Computed values

PW91 predicts that gallium(III) phosphide (GaP) ((110) biaxial strain, ε = +1%) has a lowest optical phonon frequency at Γ (imaginary shown as negative) of 343.4 1/cm.
DFT-PBEsol gives AlMn2Y2Sb (Amm2) a unit-cell parameter a of 5.721 angstrom, a cell parameter along the b axis of 3.928 angstrom, a c-axis lattice parameter of 10.86 angstrom, a ρ_calc of 5.939 g/cc and a ⟨dNN⟩ of 2.735 angstrom.
RPBE predicts that ordered Ta0.5Nb0.5C (Imm2) (cell parameters taken from TaNbN2) has a computed energy band gap of 0.00 eV.
DFT-PBE gives SnFeSc10Ge6 (P-31m) a net spin moment of 0.09 μB/atom.
CHGNet 0.3.0 (machine-learned potential) gives AlFe2O4 spinel ((111) biaxial strain, ε = +1.5%) (remark: doubtful: the cells may differ in a second way, such as a distortion that only some of them made, so their differences needn't come from the stated change) an elastic strain energy of -2.290 meV atom⁻¹ and a half-trace of the in-plane stress tensor (compression negative) of 2.170 GPa.
DFT-PBEsol gives CoS (P63/mmc) (at 2 GPa) a density of electronic states g(E) within roughly 0.2 eV on either side of the Fermi level of 0.778 states/eV per atom.
B3LYP predicts that ordered In0.5Ga0.5N (R-3m) has a computed energy band gap of 1.92 eV. When In0.5Ga0.5N (alloy, wurtzite, P63mc) is measured, the band gap is 1.75 eV (film, 295 K, optical absorption).
optB88-vdW gives PbNiCu2 (Fm-3m) a formation enthalpy of 0.29 eV per atom.
rev-vdW-DF2 gives rock-salt yttrium arsenide (Fm-3m) a density of electronic states g(E) within roughly 0.2 eV on either side of the Fermi level of 0.110 states/eV per atom, an arithmetic mean of the Voigt and Reuss shear moduli of 54.15 GPa, a Hill-averaged Young's modulus of 132.3 GPa, a C11 of 192.2 GPa, a C12 of 22.92 GPa and a C44 of 39.83 GPa.
DFT (LDA) gives Ni (Fm-3m) a volume of 10.1 A^3/atom. When it is measured, the volume is 10.94 Å³/atom (293 K, diffraction).
SCAN gives Pt6GeSi2 (P-6) (+2% uniaxial deformation along [0001]) a density of electronic states g(E) within roughly 0.2 eV on either side of the Fermi level of 0.203 states/eV per atom.
DFT-PBEsol gives RbYOTe (Pmm2) (-2.25% biaxial strain in the (001) plane, other dimensions held) an elastic strain energy of 9.005 meV atom⁻¹ and a half-trace of the in-plane stress tensor (compression negative) of -1.987 GPa.
PBEsol+D3(BJ) predicts that w-boron arsenide has a formation enthalpy of -0.02 eV per atom.
DFT-PBE predicts that CrKP2O7 (C2) (remark: doubtful) has a directional harmonic mean hole mass ⟨1/mh*⟩⁻¹ of 5.528 m0.
PW91 predicts that Pt2LaSi (R-3m) has a formation enthalpy of -1.02 eV per atom.
MACE-MPA-0 (machine-learned potential) predicts that ordered In0.5Ga0.375Al0.125N (P-4) (remark: without LO-TO splitting) has a highest-frequency Γ mode without LO–TO splitting of 679 1/cm.
DFT-PBEsol gives ordered In0.2Ga0.4Al0.4N (R3m) (-1.5% uniaxial deformation along [1-100]) a volume of 11.7 A^3/atom.
DFT-PBEsol predicts that BiYTeSe (R3m) has a formation enthalpy of -0.71 eV per atom.
DFT-PBEsol gives ordered Sn0.625Si0.375 (Cm) ([010], [001] shear strain component = +0.75%) an elastic strain energy of 0.148 meV atom⁻¹ and a τ_shear of 0.225 GPa.
DFT (LDA) gives simple cubic bismuth a density of electronic states g(E) within roughly 0.2 eV on either side of the Fermi level of 0.532 states/eV per atom, a ⟨vF⟩ of 17.53 10⁵ m/s, an arithmetic mean of the Voigt and Reuss shear moduli of 22.20 GPa, a Hill-averaged Young's modulus of 58.72 GPa, a C11 of 145.0 GPa and a C12 of 10.18 GPa. As measured, Bi (R-3m) has a shear modulus of 12.7 GPa (293 K) and a Young's modulus of 31.716 GPa (polycrystal).
DFT-PBEsol predicts that a sheet of WTiTe4 has a work function Φ of 4.95 eV.
DFT-PBEsol gives RbCsFCl (P4/mmm) a volume of 33.2 A^3/atom.
SCAN gives InSbTe3 (Immm) (under 4 GPa) (remark: doubtful) a density of electronic states g(E) within roughly 0.2 eV on either side of the Fermi level of 0.336 states/eV per atom.
PBEsol+D3(BJ) predicts that cesium bromide (CsBr) (Pm-3m) (cell parameters taken from CsI) has a computed energy band gap of 4.05 eV. Measurements on unstrained CsBr (CsCl type, Pm-3m) find a band gap of 7.3 eV (mostly low-temperature values).
PBE+D3(BJ) gives TiSSe (P3m1) (on the lattice of HfSSe) a C33 of 11.50 GPa and a C44 of 8.63 GPa.
DFT-PBE gives ScCu2InO4 (P2/m) (+0.5% biaxial strain in the (001) plane) a volume of 13.8 A^3/atom.
DFT (LDA) predicts that NaBr2F (P4/mmm) (under 1.5 GPa) has a volume change of -4.439 %.
DFT-r2SCAN predicts that HgIn (R-3m) (+2.4% biaxial strain in the (0001) plane) (remark: doubtful: the k-mesh, or the interpolation on it, may be too coarse) has a lowest optical phonon frequency at Γ (imaginary shown as negative) of 67.32 1/cm.
PET-OMAD-S (machine-learned potential) predicts that AlZnRe2Mo2 (Cm) ((100) biaxial strain, ε = +1.2%) has an elastic strain energy of 3.124 meV atom⁻¹ and a half-trace of the in-plane stress tensor (compression negative) of 2.888 GPa.
DFT-r2SCAN predicts that Cd3Br4Cl2 (P-1) (-2.4% biaxial strain in the (100) plane) has a CBM effective mass of 0.30 m0.
GW (G0W0 from PBEsol) gives ordered BiOBr0.5I0.5 (P4mm) a computed min. direct gap of 2.962 eV.
rSCAN predicts that Ni6PtMn (P4/mmm) has a net spin moment of 1.07 μB/atom.